Simulation summary

We ran GGA-PBEsol on trigonal CaGeHIn in P3m1 and found that its bulk modulus is 48 GPa.

When Zr2PdIn in P4/mmm is calculated with GGA-PBEsol, the bulk modulus is 120 GPa.

When cubic GeIr2Zn in Fm-3m is calculated with rev-vdW-DF2, the bulk modulus is 225 GPa.

We ran PET-OMAD-S (machine-learned potential) on Hf2Pt2TlSb in I-42d and found that its bulk modulus is 145 GPa.

When monoclinic N2Na2Si in C2/m is calculated with GAM, the bulk modulus is 36 GPa.

We ran PET-OMAD-S (machine-learned potential) on trigonal AsIn3PSb in P3m1 and found that its bulk modulus is 52 GPa.

We ran rVV10 on trigonal Hf4S2Se5Te in P3m1 and found that its bulk modulus is 36 GPa.

We ran PET-OMat-S (machine-learned potential) on CaNi4S4O4 in C2/m (remark: doubtful: it relaxed to a cell whose proportions differ from the given one's by over 8%) and found that its bulk modulus is 63 GPa.

When AuGaS2 in R-3m is calculated with SG4, the bulk modulus is 81 GPa.

We ran PET-MAD-S 1.6 (machine-learned potential) on HfRh4Zn2Si in P4/mmm and found that its bulk modulus is 202 GPa.

When orthorhombic Ag2AlLa2 in Immm is calculated with SevenNet-0 (machine-learned potential), the bulk modulus is 53 GPa.

When tetragonal C2CrMoVW in P4mm is calculated with GGA-PBEsol, the bulk modulus is 318 GPa.

We ran MACE-MPA-0+D3(BJ) (machine-learned potential) on tetragonal Se3TeZn4 in I-42m and found that its bulk modulus is 60 GPa.

When monoclinic Hg2S3Zn in Cc is calculated with GGA-PBEsol, the bulk modulus is 66 GPa.

We ran HSE on trigonal AuNiSbSn in P3m1 and found that its bulk modulus is 103 GPa.

We ran GGA-PBEsol on orthorhombic InPdTa in Cmcm and found that its bulk modulus is 169 GPa.

When MoP (WC-type hexagonal, P-6m2) is measured, the bulk modulus is 213 GPa (powder, 300 K, high-pressure synchrotron XRD). When hexagonal MoP in P63/mmc is calculated with PET-OMAD-S (machine-learned potential), the bulk modulus is 214 GPa.

When monoclinic Pt3S3Se5Zr in Pm is calculated with PET-OMAD-S+D3(BJ) (machine-learned potential) (remark: doubtful: it relaxed to a cell whose proportions differ from the given one's by over 8%), the bulk modulus is 63 GPa.

When tetragonal NNb2Ti in P4/nmm is calculated with PET-OMat-S (machine-learned potential), the bulk modulus is 191 GPa.

When NaGaSbH in P3m1 is calculated with GGA-PBEsol, the bulk modulus is 28 GPa.

We ran GGA-PBEsol on hexagonal AsBeK in P-6m2 and found that its bulk modulus is 42 GPa.

We ran MACE-MPA-0 (machine-learned potential) on L12 CuPd3 and found that its bulk modulus is 155 GPa.

When AgMnSe2 in I-42d is calculated with MACE-MPA-0 (machine-learned potential) (remark: not the ground state), the bulk modulus is 54 GPa.

When LaYCu2O2Te2 in P4mm is calculated with MACE-MPA-0 (machine-learned potential), the bulk modulus is 73 GPa.